Calculated properties

1. IrNi₂InB (P4/mmm, #123): HSEsol calculated band gap 0.0 eV
2. In₄BiSb₃ (P4̄3m, #215), +0.8% uniaxial strain along [001]: hybrid DFT (HSE06) calculated band gap 0.0 eV
3. ZrRuCl₆ (P31m, #157): r2SCAN+rVV10 calculated band gap 1.8 eV
4. Rb₂AgZrOF₅ (I4mm, #107): hybrid DFT (HSE06) calculated band gap 4.5 eV
5. ZnHfN₂ (I4₁/amd, #141): hybrid DFT (HSE06) calculated band gap 1.8 eV
6. AgRhCuSi (F4̄3m, #216): DFT-LDA calculated band gap 0.0 eV
7. Nb₂Mo (I4/mmm, #139): hybrid DFT (HSE06) calculated band gap 0.0 eV
8. BaCaAu₂Bi₂ (P3̄m1, #164): DFT-LDA calculated band gap 0.0 eV
9. monoclinic tungsten diphosphide, +1.8% shear strain between [100] and [010]: hybrid DFT (HSE06) calculated band gap 0.0 eV; vs experiment: unstrained WP2 (Cmc21): band gap 0 eV (a metal, no gap)
10. PbClI (P3m1): r2SCANh calculated band gap 3.5 eV
11. spinel cadmium indium oxide (Fd3̄m, #227), +0.5% uniaxial strain along [001]: hybrid DFT (HSE06) calculated band gap 2.5 eV
12. YFe₂Ga₂C (P4/mmm, #123), +3% biaxial strain in the (001) plane, other dimensions held: DFT (PBEsol) calculated band gap 0.0 eV
13. EuZn₂GaSi (I4mm, #107): DFT (r2SCAN) calculated band gap 0.0 eV
14. SnGeSe2 (Cm): hybrid DFT (HSE06) calculated band gap 1.4 eV
15. ZnSiN2 (I-42d), -1.2% biaxial strain in the (001) plane: hybrid DFT (HSE06) calculated band gap 4.7 eV
16. CuPt-ordered InAlP₂, +2% uniaxial strain along [0001], other dimensions held: hybrid DFT (HSE06) calculated band gap 2.0 eV; vs experiment: Al0.5In0.5P (alloy, F-43m): smallest direct gap 2.69 eV (film, 5 K)